First-principles data

compound  symmetry  system  functional  result  experiment
ZrTiO4  Pmma  -  DFT-HSE06  theoretical band gap 3.4 eV  ZrTiO4 (alloy, Pbcn): band gap = 3.65 eV (diffuse reflectance at room temperature)
AgTe₂Tl₃(010)  P2₁/c, monoclinic  11.1 Å thick film  DFT-PBEsol  EA 3.8 eV  -